Calculated properties

| formula | space group | system | method | theoretical E_g [eV] | experiment |
|---|---|---|---|---|---|
| ZnZr₃C | Pm3̄m | - | HSE | 0.00 | - |
| CdMgNa₂As₂ | P4̄m2 | - | HSE | 1.06 | - |
| Al₃In₃P₅As | Cm | in the In₃Al₃P₅Sb lattice | HSE | 2.09 | - |
| CuC₂N₃ (copper(I) dicyanamide) | Cmcm | biaxial ε_∥ = +2%, (010) plane | HSE06+D3 | 3.86 | - |
| LuLa₃O₆ | P3m1 | - | optPBE-vdW | 3.80 | - |
| Al₅P₄As | I4̄ | pressurized to 1.5 GPa | RS-DDH | 2.18 | - |
| In4GaP2Sb3 | R3m | +2.4% biaxial strain in the (0001) plane | HSE | 0.00 | - |
| Pb₂SrBr₅Cl | Cm | - | DD-r2SCANH | 5.32 | - |
| AgLaAs | P6₃/mmc | - | r²SCAN | 0.00 | - |
| CdMgS₂ | C2/m | - | HSE | 2.29 | - |
| ZnMgSe₂ | I4̄2d | - | GLLB-SC | 3.60 | - |
| NbTiPb₂O₆ | P4/mmm | biaxial ε_∥ = +2%, (001) plane | AM05 | 0.00 | - |
| GaHg₃Sr | I4mm | uniaxial [100] strain of -0.75% | HSEsol | 0.00 | - |
| Ca₂SSe | P4/mmm | biaxial ε_∥ = +1.5%, (001) plane | r2SCAN0 | 4.25 | - |
| V2MoW | Pmmm | - | HSEsol | 0.00 | - |
| Sr2Sb2O2S3 | C2/m | - | r²SCAN | 1.34 | Sr2Sb2O2S3 (P21/c): band gap 2.44 eV (powder, diffuse reflectance) |